compound & space group & system & measured & method & remark & result \\
\hline
ScPd5S & P4/mmm & neutral Pd vacancy (11-fold site), 28-atom cell, from the pure elements & - & r²SCAN+rVV10+SOC & - & defect formation enthalpy ΔH$_f$ 1.1 eV \\
InPd$_4$Ca$_2$Sb$_3$ & P$\bar{4}$m2, tetragonal & V$_{\mathrm{Sb}}^{0}$ (4-fold site), 30-atom supercell & - & r²SCAN & - & electronic density of states near the Fermi level (within about 0.4 eV) 0.492 states/eV per atom \\
Na3Ba3AsSb2 & - & (10-10) film, about 7 Å thick (on the ordered crystal's own axes) & - & mBEEF & - & conduction band minimum below the vacuum level 2.5 eV \\
Li$_3$SbNi$_2$O$_6$ & C2/m, monoclinic & - & ordered moment = 1.62 μB (for Ni, at a low temperature, by neutron diffraction, on a powder) & r²SCAN & - & highest spin moment of any atom 1.660 Bohr magnetons \\
Pt$_2$CoZr & I4/mmm, tetragonal & - & - & r²SCAN & - & cell volume per atom 16 Å³/atom \\
Cs2NiBr5 & I4mm & (100) surface, 15.0 Å film & - & HISS & - & conduction band minimum below the vacuum level 6.1 eV \\
In$_3$Sc$_5$N$_8$ & P4mm, tetragonal & S$_{\mathrm{N}}$ (site 8 of 8), doped with 3.12% sulfur & - & r²SCAN & - & lattice parameter a 3.240 Å; lattice parameter c 18.41 Å; average of the 6 shortest interatomic distances from the doping site 2.481 Å; relative variation of the volume per atom 1.763 % \\
BaSrS2O8 & P-3m1 & - & - & DD-r²SCANH & - & computed largest E$_g$ near the Fermi energy 9.396 eV; computed HOMO-LUMO gap 9.396 eV \\
Ga$_2$Mo$_2$C & P6$_3$/mmc, hexagonal & Fe$_{\mathrm{Mo}}$, 1 of 16 replaced & - & r²SCAN & - & substitution energy E$_{sub}$ 0.7 eV \\
FeIr2 & C2/m & (100) surface, 4.7 Å film & - & HSE12s & not the ground state & total magnetic moment per atom 1.4 μB per atom \\
SnNi$_9$Cr$_2$ & P4/mmm, tetragonal & Sn$_{\mathrm{Ni}}^{0}$ (site 1 of 4), 48-atom supercell & - & r²SCAN & - & electronic density of states near the Fermi level (within about 0.4 eV) 1.004 states/eV per atom; spin polarization near the Fermi level 45.80 %; net spin magnetic moment per cell 20.31 Bohr magnetons; highest spin moment of any atom 2.662 Bohr magnetons \\
Sc$_8$P$_2$As$_2$BiSb$_3$ & C2/m, monoclinic & - & - & PET-OMat-S (machine-learned potential) & - & G$_{Hill}$ 38.35 GPa; Young's modulus E in the Hill approximation 98.30 GPa; maximum zone-centre phonon frequency ω$_{max}$ of the modelled cell 285.1 cm⁻¹; mixing energy relative to Sc$_4$PAsBi$_2$ and Sc$_4$PAsSb$_2$ in the Imma structure -5.428 meV/atom; polycrystalline Poisson's ratio ν (Hill average) 0.282; longitudinal wave speed c$_L$ in a polycrystal 4.913 km s⁻¹ \\
InCu$_3$Ag & P$\bar{1}$, triclinic & In$_{\mathrm{Cu}}^{0}$ (site 4 of 4), 30-atom supercell & - & r²SCAN+SOC & - & electronic density of states near the Fermi level (within about 0.4 eV) 0.288 states/eV per atom \\
AlB2-type zirconium diboride & - & vanadium atom occupying a zirconium lattice site, 1 of 8 replaced & - & HSEsol & - & electronic density of states near the Fermi level (within about 0.4 eV) 0.140 states/eV per atom \\
Rb2NbSeCl5 & I4mm & neutral Nb vacancy, 36-atom cell & - & DD-RSH-CAM & - & computed largest E$_g$ near the Fermi energy 3.281 eV; computed HOMO-LUMO gap 3.281 eV; net spin magnetic moment per cell 1 Bohr magnetons; highest spin moment of any atom 0.414 Bohr magnetons \\
Al$_2$In$_3$Sc$_3$N$_8$ & P3m1, trigonal & V$_{\mathrm{In}}^{0}$, 32-atom supercell & - & GGA-PBEsol & - & net spin magnetic moment per cell 1 Bohr magnetons; highest spin moment of any atom 0.580 Bohr magnetons \\
Al$_3$Ga$_3$Y$_2$ & Pmmm, orthorhombic & - & - & GGA-PBEsol & - & electronic density of states near the Fermi level (within about 0.4 eV) 0.344 states/eV per atom \\
Al$_{12}$Ru(001) slab & Im$\bar{3}$, cubic & 3.7 Å thick film & - & GGA-PBEsol & doubtful & electronic density of states near the Fermi level (within about 0.2 eV) 0.478 states/eV per atom \\
Y2TaPd9 & P4/mmm & neutral Y vacancy, 24-atom cell & - & OFR2 & - & electronic density of states near the Fermi level (within about 0.4 eV) 0.552 states/eV per atom \\
IrTa(110) slab & P4/mmm, tetragonal & 4.0 Å thick film & - & HSE & - & computed electronic band gap 0.0 eV \\
VTi$_7$CN$_7$ & R3m, rhombohedral & As$_{\mathrm{N}}$ (site 5 of 7), doped with 4.76% arsenic & - & HSE & - & electronic density of states near the Fermi level (within about 0.4 eV) 0.329 states/eV per atom \\
Ag$_3$HfS$_4$ & P$\bar{4}$3m, cubic & vanadium atom occupying a hafnium lattice site, 1 of 4 replaced & - & r²SCAN & - & lattice parameter a 6.073 Å; average of the 4 shortest interatomic distances from the doping site 2.212 Å; relative variation of the volume per atom -1.728 % \\
PtFe$_2$ & Fd$\bar{3}$m, cubic & Ni$_{\mathrm{Pt}}$, 1 of 8 replaced & - & r²SCAN & - & electronic density of states near the Fermi level (within about 0.4 eV) 0.498 states/eV per atom; spin polarization near the Fermi level -48.55 %; net spin magnetic moment per cell 47.87 Bohr magnetons; highest spin moment of any atom 2.844 Bohr magnetons \\
AlCoNb & Amm2, orthorhombic & V$_{\mathrm{Nb}}^{0}$ (next to 7 Al, 5 Co and 4 Nb), 36-atom cell, chemical potentials of the pure elements & - & r²SCAN & - & defect formation enthalpy ΔH$_f$ 3.5 eV \\